First-principles data

Task: estimate the PBEsol result for trigonal Ta3Nb3C2As4 (P-3m1, no. 164).
Answer: heat of formation -0.33 eV per atom

Q: What does PBE give for hexagonal MnZn3 (P-6m2, no. 187) (remark: not the ground state)?
A: The heat of formation is 0.06 eV per atom.

Task: estimate the r2SCAN result for orthorhombic Ga5P3As2 (Imm2, no. 44).
Answer: heat of formation -0.49 eV per atom

Task: estimate the WC result for AlB2-type scandium diboride.
Answer: heat of formation -0.89 eV per atom
When it is measured, the formation enthalpy is -63.3 kcal/mol (298 K).

Q: What does PBE give for hexagonal AuAgNi2In2 (P-6m2, no. 187)?
A: The heat of formation is 0.08 eV per atom.

Q: What does PBE give for orthorhombic Tb6Ni2Sn (Immm, no. 71)?
A: The heat of formation is -0.40 eV per atom.

Q: What does r2SCAN+rVV10 give for MgZnO2 (P-4m2)?
A: The heat of formation is -2.26 eV per atom.

Q: What does PET-MAD-S 1.6 (machine-learned potential) give for LaOs4As12 (Im-3)?
A: The heat of formation is -0.44 eV per atom.

Q: What does rSCAN give for trigonal MgZnSSe (P3m1, no. 156)?
A: The heat of formation is -1.21 eV per atom.

Q: What does PBE+D3(BJ) give for NaBH4 (Cmcm) (remark: doubtful: the cell isn't fully relaxed)?
A: The heat of formation is -0.36 eV per atom.
In experiments on NaBH4 (Fm-3m), the formation enthalpy is -188.6 kJ/mol (298 K).

Q: What does PBE+D3(BJ) give for tetragonal BaSnO2Se (P4/mmm, no. 123)?
A: The heat of formation is -1.54 eV per atom.

Q: What does SCAN give for Pt2NI (P-4m2) (remark: doubtful: it includes the strain energy of another functional's geometry)?
A: The heat of formation is 0.62 eV per atom.

Task: estimate the PBE result for tetragonal Hg2STe (P4/mmm, no. 123) (remark: doubtful: it includes the strain energy of another functional's geometry).
Answer: heat of formation 0.10 eV per atom

Task: estimate the revTPSS result for cubic MoHg7 (Fm-3m, no. 225) (remark: doubtful: it includes the strain energy of another functional's geometry).
Answer: heat of formation 0.21 eV per atom

Task: estimate the PET-OMat-S (machine-learned potential) result for monoclinic YScB2N4 (P2/m, no. 10).
Answer: heat of formation -0.36 eV per atom

Task: estimate the PBE result for orthorhombic In2GaSb3 (C2221, no. 20).
Answer: heat of formation -0.13 eV per atom

Task: estimate the PBE result for orthorhombic Sr2ZrTiO6 (Pmm2, no. 25).
Answer: heat of formation -3.21 eV per atom

Task: estimate the optB88-vdW result for trigonal Mo2V2S7Se (P3m1, no. 156) (remark: doubtful: it includes the strain energy of another functional's geometry).
Answer: heat of formation -1.01 eV per atom

Task: estimate the MACE-MPA-0 (machine-learned potential) result for cubic Laves phase ZrZn2.
Answer: heat of formation -0.30 eV per atom
When it is measured, the formation enthalpy is -148 kJ/mol (298 K).

Task: estimate the rSCAN result for monoclinic Ga2AlSb3 (Cm, no. 8) (remark: doubtful: it includes the strain energy of another functional's geometry).
Answer: heat of formation -0.26 eV per atom

Q: What does LDA give for NbSiC2 (P3m1) (P3m1 order with 38% unlike pairs) (remark: doubtful: it includes the strain energy of another functional's geometry)?
A: The heat of formation is 0.09 eV per atom.

Q: What does PBEsol give for γ-TiCu (P4/nmm) (remark: doubtful: it includes the strain energy of another functional's geometry)?
A: The heat of formation is -0.14 eV per atom.
In the lab, TiCu (P4/nmm) shows a formation enthalpy of -22.25 kJ/mol, or -0.1153 eV/atom (calorimetry).

Task: estimate the PBEsol result for monoclinic SnGe2Te3 (C2/m, no. 12) (remark: doubtful: it includes the strain energy of another functional's geometry).
Answer: heat of formation -0.13 eV per atom

Task: estimate the r2SCAN result for orthorhombic PbHgSSe (Pmm2, no. 25) (remark: doubtful: it includes the strain energy of another functional's geometry).
Answer: heat of formation -0.34 eV per atom